DFT results

formula	symmetry	system	method	remark	result	measured
Ce2(CN2)NCl	Cmmm	at 300 K	r²SCAN	-	phonon thermal conductivity (κph) 3.1 W/m-K; κ_lat without phonon-isotope scattering 3.1 W/m-K; polycrystalline lattice thermal conductivity (100 nm grain size) 2.4 W/m-K; phonon thermal diffusivity Dph 1.7 mm²/s; volumetric heat capacity at constant volume 1.85 MJ/(m³ K); anharmonic linewidth/frequency (heat-capacity-weighted, %) 2.2	-
Sc2Te	Pnma	absolute temperature 600 K	r²SCAN	metallic, and in good metals electrons carry most of the heat; the lattice part leaves out scattering by electrons, so may be too high	κ_lat (a axis) 0.89 W/m-K; lattice thermal conductivity along the b axis 1.4 W/m-K; lattice thermal conductivity along the c axis 1.2 W/m-K	-
CsLuS2	P6_3/mmc	absolute temperature 300 K	r2SCAN+rVV10	-	phonon thermal conductivity (κph) 4.4 W/m-K; κ_lat without phonon-isotope scattering 4.4 W/m-K; polycrystalline lattice thermal conductivity (100 nm grain size) 3.0 W/m-K; phonon thermal diffusivity Dph 3.1 mm²/s; volumetric heat capacity at constant volume 1.43 MJ/(m³ K); anharmonic linewidth/frequency (heat-capacity-weighted, %) 1.6	-
Rb3BS3	P2_1/c	absolute temperature 300 K	r2SCAN+rVV10	-	κ_lat (a axis) 0.39 W/m-K; lattice thermal conductivity along the b axis 0.62 W/m-K; lattice thermal conductivity along the c axis 0.50 W/m-K	-
AgNiF3	Cmcm	absolute temperature 300 K	r2SCAN+U	-	phonon thermal conductivity (κph) 3.0 W/m-K; κ_lat without phonon-isotope scattering 3.0 W/m-K; polycrystalline lattice thermal conductivity (100 nm grain size) 2.6 W/m-K; phonon thermal diffusivity Dph 0.99 mm²/s; volumetric heat capacity at constant volume 3.03 MJ/(m³ K); anharmonic linewidth/frequency (heat-capacity-weighted, %) 3.9	-
Ba2CoF6	P-1	absolute temperature 300 K	r2SCAN+U	-	κ_lat (a axis) 1.7 W/m-K; lattice thermal conductivity along the b axis 1.6 W/m-K; lattice thermal conductivity along the c axis 1.1 W/m-K	-
BiZrO4	P-1	absolute temperature 300 K	r²SCAN	-	κ_lat (a axis) 2.5 W/m-K; lattice thermal conductivity along the b axis 2.3 W/m-K; lattice thermal conductivity along the c axis 2.2 W/m-K	-
InAlTeO6	P-31c	absolute temperature 600 K	r²SCAN	-	κ_lat (a axis) 7.3 W/m-K; lattice thermal conductivity along the b axis 7.3 W/m-K; lattice thermal conductivity along the c axis 6.7 W/m-K	-
Nb2O3	C2/c	at 600 K	r²SCAN	metallic, and in good metals electrons carry most of the heat; by r2SCAN, their part is 11 W/(m K) at 300 K; the lattice part leaves out scattering by electrons, so may be too high	phonon thermal conductivity (κph) 11 W/m-K; κ_lat without phonon-isotope scattering 11 W/m-K; polycrystalline lattice thermal conductivity (100 nm grain size) 7.2 W/m-K; phonon thermal diffusivity Dph 3.1 mm²/s; volumetric heat capacity at constant volume 3.40 MJ/(m³ K); anharmonic linewidth/frequency (heat-capacity-weighted, %) 1.5	-
Mn3SiO4F2	Pnma	at 300 K	r2SCAN+U	-	κ_lat (a axis) 2.7 W/m-K; lattice thermal conductivity along the b axis 3.2 W/m-K; lattice thermal conductivity along the c axis 3.5 W/m-K	-
Ni2GeSi	P2_1/m	absolute temperature 600 K	r²SCAN	metallic, and in good metals electrons carry most of the heat; by r2SCAN, their part is 70 W/(m K) at 300 K; the lattice part leaves out scattering by electrons, so may be too high	κ_lat (a axis) 4.0 W/m-K; lattice thermal conductivity along the b axis 3.5 W/m-K; lattice thermal conductivity along the c axis 3.4 W/m-K	-
orthorhombic ytterbium trifluoride	-	absolute temperature 600 K	r²SCAN	-	phonon thermal conductivity (κph) 2.3 W/m-K; κ_lat without phonon-isotope scattering 2.3 W/m-K; polycrystalline lattice thermal conductivity (100 nm grain size) 2.1 W/m-K; phonon thermal diffusivity Dph 0.68 mm²/s; volumetric heat capacity at constant volume 3.37 MJ/(m³ K); anharmonic linewidth/frequency (heat-capacity-weighted, %) 7.1	-
GdCuO2	P6_3/mmc	absolute temperature 300 K	r²SCAN	-	phonon thermal conductivity (κph) 16 W/m-K; κ_lat without phonon-isotope scattering 17 W/m-K; polycrystalline lattice thermal conductivity (100 nm grain size) 7.2 W/m-K; phonon thermal diffusivity Dph 7.6 mm²/s; volumetric heat capacity at constant volume 2.14 MJ/(m³ K); anharmonic linewidth/frequency (heat-capacity-weighted, %) 2.5	-
AgIn5S8	P-42m	at 300 K	r2SCAN+rVV10	-	phonon thermal conductivity (κph) 2.3 W/m-K; κ_lat without phonon-isotope scattering 2.3 W/m-K; polycrystalline lattice thermal conductivity (100 nm grain size) 1.6 W/m-K; phonon thermal diffusivity Dph 1.5 mm²/s; volumetric heat capacity at constant volume 1.51 MJ/(m³ K); anharmonic linewidth/frequency (heat-capacity-weighted, %) 2.4	AgIn5S8 (alloy, Fd-3m): thermal conductivity 2.6 W/(m K) (300 K, absolute steady-state method)
SrGa2(P2O7)2	P-1	absolute temperature 600 K	r²SCAN	-	κ_lat (a axis) 1.9 W/m-K; lattice thermal conductivity along the b axis 2.0 W/m-K; lattice thermal conductivity along the c axis 1.6 W/m-K	-
AgIrTeO6	P-31c	at 600 K	r²SCAN	-	κ_lat (a axis) 3.8 W/m-K; lattice thermal conductivity along the b axis 3.8 W/m-K; lattice thermal conductivity along the c axis 0.85 W/m-K	-
CaMgGe2O6	C2/c	at 300 K	r²SCAN	-	phonon thermal conductivity (κph) 5.7 W/m-K; κ_lat without phonon-isotope scattering 5.8 W/m-K; polycrystalline lattice thermal conductivity (100 nm grain size) 4.2 W/m-K; phonon thermal diffusivity Dph 2.2 mm²/s; volumetric heat capacity at constant volume 2.56 MJ/(m³ K); anharmonic linewidth/frequency (heat-capacity-weighted, %) 1.7	-
BaNbSbO6	P-31c	absolute temperature 600 K	r²SCAN	-	κ_lat (a axis) 2.4 W/m-K; lattice thermal conductivity along the b axis 2.4 W/m-K; lattice thermal conductivity along the c axis 1.3 W/m-K	-
SrNi2O4	P2_1/m	absolute temperature 600 K	r2SCAN+U	-	phonon thermal conductivity (κph) 2.8 W/m-K; κ_lat without phonon-isotope scattering 2.8 W/m-K; polycrystalline lattice thermal conductivity (100 nm grain size) 2.5 W/m-K; phonon thermal diffusivity Dph 0.88 mm²/s; volumetric heat capacity at constant volume 3.21 MJ/(m³ K); anharmonic linewidth/frequency (heat-capacity-weighted, %) 4.1	-
manganese(II) metavanadate	C2/c	absolute temperature 600 K	r2SCAN+U	-	phonon thermal conductivity (κph) 1.6 W/m-K; κ_lat without phonon-isotope scattering 1.6 W/m-K; polycrystalline lattice thermal conductivity (100 nm grain size) 1.5 W/m-K; phonon thermal diffusivity Dph 0.59 mm²/s; volumetric heat capacity at constant volume 2.67 MJ/(m³ K); anharmonic linewidth/frequency (heat-capacity-weighted, %) 7.9	-
Cu2CoSiS4	I-42m	at 300 K	r²SCAN	-	κ_lat (a axis) 10 W/m-K; lattice thermal conductivity along the b axis 10 W/m-K; lattice thermal conductivity along the c axis 8.0 W/m-K	-
zinc(II) oxide	-	absolute temperature 300 K	r²SCAN	-	κ_lat (a axis) 46 W/m-K; lattice thermal conductivity along the b axis 46 W/m-K; lattice thermal conductivity along the c axis 53 W/m-K	thermal conductivity 60 W/(m K) (wurtzite, in the basal plane), thermal conductivity 54 W/(m K) (single crystal, along c, 300 K)
Ca2RhNbO6	P21/c	at 600 K	r²SCAN	-	κ_lat (a axis) 4.0 W/m-K; lattice thermal conductivity along the b axis 3.7 W/m-K; lattice thermal conductivity along the c axis 3.9 W/m-K	-
Ti3SeCl7	P3	at 600 K	r2SCAN+U+rVV10	-	κ_lat (a axis) 2.0 W/m-K; lattice thermal conductivity along the b axis 2.0 W/m-K; lattice thermal conductivity along the c axis 0.52 W/m-K	-
CuMg2O3	C2/m	at 600 K	r²SCAN	-	phonon thermal conductivity (κph) 7.7 W/m-K; κ_lat without phonon-isotope scattering 7.8 W/m-K; polycrystalline lattice thermal conductivity (100 nm grain size) 5.2 W/m-K; phonon thermal diffusivity Dph 1.9 mm²/s; volumetric heat capacity at constant volume 4.10 MJ/(m³ K); anharmonic linewidth/frequency (heat-capacity-weighted, %) 4.3	-
Ca4Mn2O7	Cmce	absolute temperature 300 K	r2SCAN+U	-	κ_lat (a axis) 3.4 W/m-K; lattice thermal conductivity along the b axis 2.5 W/m-K; lattice thermal conductivity along the c axis 3.5 W/m-K	-
indium metaphosphate	Cc	absolute temperature 600 K	r²SCAN	-	phonon thermal conductivity (κph) 1.2 W/m-K; κ_lat without phonon-isotope scattering 1.2 W/m-K; polycrystalline lattice thermal conductivity (100 nm grain size) 1.1 W/m-K; phonon thermal diffusivity Dph 0.45 mm²/s; volumetric heat capacity at constant volume 2.62 MJ/(m³ K); anharmonic linewidth/frequency (heat-capacity-weighted, %) 7.7	-
GeRuTe	P2_1/c	absolute temperature 600 K	r²SCAN	-	phonon thermal conductivity (κph) 6.7 W/m-K; κ_lat without phonon-isotope scattering 7.0 W/m-K; polycrystalline lattice thermal conductivity (100 nm grain size) 4.8 W/m-K; phonon thermal diffusivity Dph 3.2 mm²/s; volumetric heat capacity at constant volume 2.10 MJ/(m³ K); anharmonic linewidth/frequency (heat-capacity-weighted, %) 0.91	-
thulium oxysulfide	P-3m1	absolute temperature 300 K	r²SCAN	-	phonon thermal conductivity (κph) 16 W/m-K; κ_lat without phonon-isotope scattering 16 W/m-K; polycrystalline lattice thermal conductivity (100 nm grain size) 9.0 W/m-K; phonon thermal diffusivity Dph 7.2 mm²/s; volumetric heat capacity at constant volume 2.24 MJ/(m³ K); anharmonic linewidth/frequency (heat-capacity-weighted, %) 1.1	-
Gd2IrO6	P2_12_12_1	absolute temperature 300 K	r²SCAN	-	κ_lat (a axis) 3.8 W/m-K; lattice thermal conductivity along the b axis 3.9 W/m-K; lattice thermal conductivity along the c axis 3.5 W/m-K	-
CuO	I4/m	at 600 K	r²SCAN	-	phonon thermal conductivity (κph) 11 W/m-K; κ_lat without phonon-isotope scattering 11 W/m-K; polycrystalline lattice thermal conductivity (100 nm grain size) 7.0 W/m-K; phonon thermal diffusivity Dph 3.2 mm²/s; volumetric heat capacity at constant volume 3.46 MJ/(m³ K); anharmonic linewidth/frequency (heat-capacity-weighted, %) 2.6	-
AgPdInO4	Imma	at 600 K	r²SCAN	-	phonon thermal conductivity (κph) 2.1 W/m-K; κ_lat without phonon-isotope scattering 2.1 W/m-K; polycrystalline lattice thermal conductivity (100 nm grain size) 1.9 W/m-K; phonon thermal diffusivity Dph 0.72 mm²/s; volumetric heat capacity at constant volume 2.95 MJ/(m³ K); anharmonic linewidth/frequency (heat-capacity-weighted, %) 4.0	-